Calculated properties

crystal, space group, system, functional, result, measured
NaY3SiS7, P63, -, r²SCAN+rVV10, crystal density 3.71 g/cm3; formation energy ΔEcp relative to the most competing phases 42 meV atom⁻¹; cohesive energy of the solid 5.26 eV atom⁻¹, "density = 3.821 g/cm³ (hexagonal, single crystal, X-ray density)"
monoclinic Li3SrGeN2, P2_1/m, -, r²SCAN+rVV10, atomic volume 13.0 Å3/atom, -
trigonal calcium cadmium phosphide CaCd2P2, P-3m1, -, DFT-r2SCAN, shear modulus G 38 GPa; Young's modulus E 95 GPa, -
tetragonal barium tantalum sulfide Ba2TaS4, I4/mmm, -, "r²SCAN+rVV10, from the optical spectrum", Drude plasma frequency 2.78 eV, -
SrHf2Se4, P2/m, -, r²SCAN+rVV10, total magnetic moment per atom 0.00 μ_B/atom, -
orthorhombic sodium barium oxide Na2Ba2O, Ibam, -, DFT-r2SCAN, crystal density 2.52 g/cm3; formation energy ΔEcp relative to the most competing phases 3 meV atom⁻¹; cohesive energy of the solid 2.95 eV atom⁻¹; total density of states (TDOS) at EF 0.59 per eV per atom, -
orthorhombic Ca3GeO, C222_1, temperature: 300, "self-consistent phonons (a learned potential corrected by r²SCAN, on DFT's structure as the potential relaxed it when warm)", "lowest static phonon frequency in the supercell at 300 K (SCPH, r2SCAN-corrected potential) -20 cm-1; SCPH static frequency of the lowest cell-doubling phonon at 300 K with an r2SCAN-corrected MLIP 33 cm-1; static ω(Γ) of the lowest optical branch at T = 300 K (SCPH, ML potential corrected to r2SCAN) -20 cm-1; static ω of the lowest optical phonon at Γ (if polar, T = 300 K, SCPH, r²SCAN-corrected ML potential) -20 cm-1; degree of anharmonicity at 300 K (SCPH, machine-learned potential corrected to r2SCAN) 0.25; SCPH volume V at T = 300 K with an interatomic potential corrected to the r2SCAN level 21.36 Å3/atom", Ca3GeO (Pm-3m): volume = 21.14 Å³/atom (diffraction)
monoclinic ZrICl, C2/m, -, DFT-r2SCAN, smallest principal value of the conduction-band effective mass tensor 0.44 mₑ; conduction-band density of states effective mass 6.92 mₑ; vertical energy gap from the conduction band edge to the next band up 0.81 eV; minimum CB to CB+1 separation ΔE_min around the CBM 0.51 eV; lowest hole effective mass in any crystal direction 0.90 mₑ; hole effective mass in the heaviest direction 2.09 mₑ, -
trigonal WMo2Se4S2, P3m1, -, r²SCAN+D4, crystal density 7.01 g/cm3; formation energy ΔEcp relative to the most competing phases 13 meV atom⁻¹, -
cubic lanthanum tin antimonide La6SnSb, Fm-3m, -, r²SCAN+rVV10, crystal density 7.17 g/cm3; formation energy ΔEcp relative to the most competing phases 35 meV atom⁻¹; cohesive energy of the solid 4.62 eV atom⁻¹; total density of states (TDOS) at EF 1.20 per eV per atom, -
tetragonal tantalum niobium sulfide TaNbS, P4/nmm, -, vdW-DF-cx, ΔEf -0.74 eV atom⁻¹, -
tetragonal BiSBr, P4/nmm, -, "r²SCAN+rVV10, averaged at 300 K", average hole effective mass 0.25 mₑ, -
cubic uranium technetium silicide UTc2Si, Fm-3m, -, DFT-r2SCAN, ΔEf -0.24 eV atom⁻¹, -
trigonal Mg2Ru(CN)6, P-31m, -, r²SCAN+rVV10, total magnetic moment per atom 0.00 μ_B/atom, -
tetragonal InHf2SbTe2, P-4m2, -, r²SCAN+rVV10, crystal density 9.89 g/cm3; cohesive energy of the solid 4.62 eV atom⁻¹; total density of states (TDOS) at EF 0.139 per eV per atom, -
tetragonal sodium magnesium antimonide NaMgSb, P4/nmm, -, r²SCAN+rVV10, total magnetic moment per atom 0.00 μ_B/atom, -